{"formula": "K2HgSiS3Se", "sg": "Cm", "xc": "r2SCAN+D3(BJ)-ATM", "computed E_g^dir [eV]": 1.845}
{"formula": "AlAsO4", "sg": "F-43m", "xc": "hybrid DFT (HSE06)", "remark": "doubtful: two programs disagree under PBEsol", "computed E_g^dir [eV]": 6.100}
{"formula": "In2BN2P", "sg": "Imm2", "xc": "PBEsol0", "computed E_g^dir [eV]": 1.365}
{"formula": "TiSiC2", "sg": "P-4m2", "case": "-1.5% uniaxial strain along [110], other dimensions held", "xc": "DFT (LDA)", "computed E_g^dir [eV]": 0.261}
{"formula": "tetragonal BaO2", "sg": "I4/mmm", "case": "+1.5% uniaxial strain along [110], other dimensions held", "xc": "hybrid DFT (HSE06)", "computed E_g^dir [eV]": 3.759, "elastic strain energy [meV/atom]": 1.240, "σ (uniaxial, tension positive) [GPa]": 1.967}
{"formula": "InGaP2", "sg": "Cmmm", "case": "at 6 GPa", "xc": "B1WC", "computed E_g^dir [eV]": 1.911, "experimental value": "InGaP2 (alloy, F-43m) at ambient pressure: band gap 1.9 eV (295 K)"}
{"formula": "B4NPAs2", "sg": "P-4m2", "xc": "hybrid DFT (HSE06)", "computed E_g^dir [eV]": 1.254}
{"formula": "K5H4I", "sg": "Immm", "xc": "DFT (r2SCAN)", "computed E_g^dir [eV]": 3.896}
{"formula": "TlNbOBr4", "sg": "C2", "xc": "hybrid DFT (HSE06)", "computed E_g^dir [eV]": 2.105}
{"formula": "MgBeHg2Te4", "sg": "I-42m", "xc": "EV93", "computed E_g^dir [eV]": 1.033}
{"formula": "Ca2InIO6", "sg": "R3", "xc": "hybrid DFT (HSE06)", "computed E_g^dir [eV]": 2.955}
{"formula": "Ca2AuN", "sg": "R-3m", "xc": "hybrid DFT (HSE06)", "computed E_g^dir [eV]": 1.396}
{"formula": "SrBr2", "sg": "P4_2/mnm", "xc": "WC", "computed E_g^dir [eV]": 4.076}
{"formula": "Mg3ZnO4", "sg": "P-6m2", "case": "at 1.5 GPa", "xc": "DFT (LDA)", "computed E_g^dir [eV]": 2.872}
{"formula": "CdGaAlSe3Te", "sg": "P1", "xc": "M06", "computed E_g^dir [eV]": 2.981}
{"formula": "rutile GeO2", "case": "+3% shear strain between [001] and [100]", "xc": "hybrid DFT (HSE06)", "computed E_g^dir [eV]": 3.841, "elastic strain energy [meV/atom]": 4.120, "shearing stress (τ) [GPa]": 4.749, "experimental value": "unstrained GeO2 (rutile, P42/mnm): band gap 4.68 eV"}
{"formula": "Y2Se3", "sg": "P-3m1", "xc": "GW (G0W0 from r2SCAN)", "computed E_g^dir [eV]": 2.592}
{"formula": "Ga2AsPSe6Te2", "sg": "P1", "xc": "r2SCAN50", "computed E_g^dir [eV]": 3.415}
{"formula": "NaGeO6I", "sg": "P312", "case": "-3% biaxial strain in the (0001) plane, other dimensions held", "xc": "sX-LDA", "computed E_g^dir [eV]": 6.183, "elastic strain energy [meV/atom]": 30.26, "average in-plane stress (tensile positive) [GPa]": -14.16}
{"formula": "Zn4Pb2Se4TeS", "sg": "Cm", "xc": "DFT (r2SCAN)", "computed E_g^dir [eV]": 1.763}
{"formula": "Sc2InAlN4", "sg": "Cmmm", "xc": "TASK", "computed E_g^dir [eV]": 1.748}
{"formula": "In3ScO6", "sg": "R-3", "case": "on the lattice of Y3ScO6", "xc": "DFT (r2SCAN)", "computed E_g^dir [eV]": 2.142}
{"formula": "CN", "sg": "Pnnm", "case": "+1% uniaxial strain along [010]", "xc": "DFT (r2SCAN)", "computed E_g^dir [eV]": 4.932}
{"formula": "antifluorite Mg2Si", "case": "+1.5% shear strain between [001] and [110]", "xc": "DFT (r2SCAN)", "computed E_g^dir [eV]": 2.424, "experimental value": "unstrained Mg2Si (antifluorite, Fm-3m): smallest direct gap 2.27 eV (E0 transition at k = 0, tentative assignment, electroreflectance)"}
{"formula": "CaPtO3", "sg": "Cmcm", "xc": "hybrid DFT (HSE06)", "computed E_g^dir [eV]": 3.211}
{"formula": "AgAlO2", "sg": "Pna21", "case": "+1.5% uniaxial strain along [001]", "xc": "hybrid DFT (HSE06)", "computed E_g^dir [eV]": 2.620}
{"formula": "BaS2", "sg": "I4/mcm", "xc": "DFT (r2SCAN)", "computed E_g^dir [eV]": 2.107}
{"formula": "Mg5ZnO6", "sg": "P-6m2", "case": "+1% biaxial strain in the (11-20) plane", "xc": "hybrid DFT (HSE06)", "computed E_g^dir [eV]": 4.528}
{"formula": "Ti3S3Se2Te", "sg": "R3", "case": "on the lattice of Hf3S3Se2Te", "xc": "HSE06+D3(BJ)", "computed E_g^dir [eV]": 0.727}
{"formula": "stannite-type Cu2ZnGeS4", "case": "-0.5% biaxial strain in the (001) plane", "xc": "hybrid DFT (HSE06)", "computed E_g^dir [eV]": 1.729, "elastic strain energy [meV/atom]": 0.296, "average in-plane stress (tensile positive) [GPa]": -0.511, "experimental value": "unstrained Cu2ZnGeS4 (stannite, I-42m): band gap 2.25 eV (300 K, direct)"}
{"formula": "GaAsSSe3", "sg": "P1", "case": "on the lattice of InAsSSe3", "xc": "r2SCAN0", "computed E_g^dir [eV]": 3.382}
{"formula": "GaAlS2Se", "sg": "Cm", "case": "+1.2% uniaxial strain along [010]", "xc": "DD-PBE0", "computed E_g^dir [eV]": 3.209}